Crystal & Space group & Method & Remark & Top optical phonon [cm⁻¹] & experimental value \\
\hline
La2Zr2O5Se2 & I4/mmm, no. 139 & DFT (r2SCAN) & without LO-TO splitting & 828 & - \\
barite-type plumbous sulfate & - & DFT (r2SCAN) & has imaginary modes; without LO-TO splitting & 1211 & highest zone-centre phonon = 1157 cm⁻¹ (Raman) \\
SrBe(OH)4 & I41/acd, no. 142 & DFT (r2SCAN) & has imaginary modes; without LO-TO splitting & 3838 & - \\
MgInRhO4 & P4122, no. 91 & DFT (r2SCAN) & without LO-TO splitting & 665 & - \\
cotunnite-type calcium difluoride & - & DFT (r2SCAN) & without LO-TO splitting & 426 & CaF2 (fluorite, Fm-3m): highest zone-centre phonon = 320 cm⁻¹ (Raman spectroscopy) \\
AuIn2 & Fm-3m, no. 225 & DFT (r2SCAN) & without LO-TO splitting & 119 & - \\
Na2CdGe2S6 & Cc, no. 9 & DFT (r2SCAN) & without LO-TO splitting & 430 & - \\
Sr2NbMoO6 & C2/m, no. 12 & r2SCAN+U & has imaginary modes; without LO-TO splitting & 796 & - \\
BiCu2InSe4 & I-42m, no. 121 & r2SCAN+rVV10 & without LO-TO splitting & 207 & - \\
Zr5Sb3As & P63/mcm, no. 193 & DFT (r2SCAN) & without LO-TO splitting & 266 & - \\
zinc-blende indium monoarsenide & - & r2SCAN+rVV10 & without LO-TO splitting & 213 & highest zone-centre phonon = 221.8 cm⁻¹ (polycrystal, 295 K, micro-Raman) \\
Sc4N2S3 & C2/m, no. 12 & DFT (r2SCAN) & without LO-TO splitting & 734 & - \\